2H-YCuO2, Ti substitutional on Y, substituted fraction x = 1/8 by PBEsol -> computed widest gap near the Fermi level 1.974 eV, computed gap between filled and empty levels 0.229 eV [experiment: undoped YCuO2 (phase not stated): optical gap 3.5 eV]
ZrTeS4, sheet by HISS -> computed widest gap near the Fermi level 1.911 eV, computed gap between filled and empty levels 1.911 eV
Sb2SeTe2 (P21/m) by B1WC -> computed widest gap near the Fermi level 0.804 eV, computed gap between filled and empty levels 0.804 eV [experiment: Sb2SeTe2 (alloy, R-3m): band gap 0.24 eV (300 K, infrared transmission)]
Al2Ge2O7 (P21/m) by DD-r²SCANH -> computed widest gap near the Fermi level 6.750 eV, computed gap between filled and empty levels 6.750 eV
CuAlTe2 (I-42d) by DD-RSH-CAM -> computed widest gap near the Fermi level 2.356 eV, computed gap between filled and empty levels 2.356 eV [experiment: band gap 2.06 eV]
SrUSe2O8 (P-1), S substituting for O (site 5 of 8), 1 in 16 by HISS -> computed widest gap near the Fermi level 4.349 eV, computed gap between filled and empty levels 4.349 eV
BeCd3Zn2Te6 (P1), neutral Zn vacancy (site 1 of 2), 24-atom cell by LDA -> computed widest gap near the Fermi level 0.963 eV, computed gap between filled and empty levels 0.000 eV
AgCN4H4 (No. 2), neutral N on the Ag site, periodic cell with 40 atoms by HSE06+D3(BJ) -> computed widest gap near the Fermi level 1.909 eV, computed gap between filled and empty levels 1.651 eV, net spin moment of the cell 2 μB
In4AlP3Sb2 (No. 119) by HSE06 -> computed widest gap near the Fermi level 0.896 eV, computed gap between filled and empty levels 0.896 eV
Al6As5Sb (No. 146), neutral native Sb interstitial, periodic cell with 48 atoms by HSE06 -> computed widest gap near the Fermi level 0.710 eV, computed gap between filled and empty levels 0.583 eV, net spin moment of the cell 1 μB, largest spin moment on one atom 0.194 μB
CuBSSe (No. 9), Sb substitutional on S, substituted fraction x = 1/10 by HSE06 (remark: doubtful: a hybrid seldom loses a moment, so this one has probably kept a false state from its start) -> computed widest gap near the Fermi level 1.688 eV, computed gap between filled and empty levels 0.000 eV, net spin moment of the cell 0.000 μB, largest spin moment on one atom 0.000 μB
CdZnI4 (P-4m2) by HSE06+D3(BJ) -> computed widest gap near the Fermi level 3.262 eV, computed gap between filled and empty levels 3.262 eV
cupric tungstate (No. 14), Nb substitutional on W, substituted fraction x = 1/4 by HSE06 (remark: not the ground state) -> computed widest gap near the Fermi level 0.705 eV, computed gap between filled and empty levels 0.705 eV, net spin moment of the cell 5 μB, largest spin moment on one atom 1.080 μB [experiment: undoped CuWO4 (P-1): band gap 2.25 eV]
Cd2Zn2SeTe3 (No. 115), Mg substitutional on Cd, substituted fraction x = 1/8 by HSE06 -> computed widest gap near the Fermi level 1.747 eV, computed gap between filled and empty levels 1.747 eV
CuPN2 (I-42d), Cl substituting for N, 1 in 16 by optB88-vdW -> computed widest gap near the Fermi level 0.870 eV, computed gap between filled and empty levels 0.870 eV
In4Al4As3Sb5 (No. 42), neutral Al vacancy (next to 2 As and 2 Sb), periodic cell with 32 atoms by HSE06 -> computed widest gap near the Fermi level 0.654 eV, computed gap between filled and empty levels 0.000 eV
La5NO2S4 (No. 2), As substitutional on N, substituted fraction x = 1/4 by HISS -> computed widest gap near the Fermi level 2.098 eV, computed gap between filled and empty levels 2.098 eV
ZnC4H4O4 (No. 5) by LDA -> computed widest gap near the Fermi level 5.007 eV, computed gap between filled and empty levels 5.007 eV
LiNb3O8 (P1) by LDA -> computed widest gap near the Fermi level 2.229 eV, computed gap between filled and empty levels 2.229 eV [experiment: LiNb3O8 (P21/c): band gap 3.89 eV (powder, optical absorption edge)]
GaAl2Sb3 (No. 3) by N12 -> computed widest gap near the Fermi level 0.684 eV, computed gap between filled and empty levels 0.684 eV
Bi2MoO6 (No. 136), vanadium substitutional on Mo, substituted fraction x = 1/4 by r²SCAN+rVV10 -> computed widest gap near the Fermi level 0.717 eV, computed gap between filled and empty levels 0.000 eV [experiment: undoped Bi2MoO6 (orthorhombic gamma (Aurivillius), Pca21): band gap 2.64 eV (powder, UV-visible diffuse reflectance)]
cubic cadmium(II) selenide (No. 216), Zr substitutional on Cd, substituted fraction x = 1/16 by r2SCAN (remark: doubtful: the moment doesn't fit the electron count, so bands are partly filled on this k-mesh) -> computed widest gap near the Fermi level 1.202 eV, computed gap between filled and empty levels 0.000 eV [experiment: undoped CdSe (sphalerite, F-43m): band gap 1.7 eV (300 K, direct)]
SrCeN2 (No. 166), neutral Sr vacancy, periodic cell with 28 atoms by DD-PBE0 -> computed widest gap near the Fermi level 1.728 eV, computed gap between filled and empty levels 0.000 eV, net spin moment of the cell 2 μB, largest spin moment on one atom 0.168 μB
cubic antiperovskite Ca3GeO (Pm-3m), Pb substituting for Ca, 1 in 21 by r²SCAN50 -> computed widest gap near the Fermi level 2.572 eV, computed gap between filled and empty levels 2.572 eV [experiment: Ca3GeO (Imma): optical gap 0.8 eV (from a Tauc plot for a direct gap, at room temperature, by diffuse reflectance, on a pressed powder)]
Sr6SeTe5 (C2/m), neutral Se-on-Te antisite (site 3 of 3), 36-atom cell by HSE06 -> computed widest gap near the Fermi level 2.576 eV, computed gap between filled and empty levels 2.576 eV
MgZnGa4O8 (No. 160), neutral Ga vacancy (6-fold site), periodic cell with 56 atoms by LDA -> computed widest gap near the Fermi level 2.046 eV [experiment: undoped Zn0.5Mg0.5Ga2O4 (alloy, spinel, Fd-3m): optical gap 4.75 eV (single crystal, pseudo-direct, optical absorption)]
InGaAl2N4 (No. 38), As substitutional on N (next to 2 Al and 2 Ga), substituted fraction x = 1/32 by HSE06 -> computed widest gap near the Fermi level 2.526 eV, computed gap between filled and empty levels 2.526 eV
HfMoO4 (No. 141), neutral Mo on the Hf site, periodic cell with 24 atoms by HSE06 -> computed widest gap near the Fermi level 2.746 eV, computed gap between filled and empty levels 2.746 eV, net spin moment of the cell 10 μB, largest spin moment on one atom 1.467 μB
Ba2GeTe2F2 (No. 115), neutral F vacancy (site 1 of 2), periodic cell with 28 atoms by HSE06 -> computed widest gap near the Fermi level 0.809 eV, computed gap between filled and empty levels 0.000 eV
Ga2SSe2 (No. 44) by HSE06 -> computed widest gap near the Fermi level 2.373 eV, computed gap between filled and empty levels 2.373 eV
Bi3PS3 (P21/m) by LDA -> computed widest gap near the Fermi level 0.217 eV, computed gap between filled and empty levels 0.217 eV
tetragonal strontium titanium trioxide (No. 140), Bi substitutional on Sr, substituted fraction x = 1/8 by WC -> computed widest gap near the Fermi level 2.166 eV, computed gap between filled and empty levels 0.000 eV [experiment: undoped SrTiO3 (perovskite, I4/mcm): band gap 3.22 eV (single crystal, 8 K, photoluminescence)]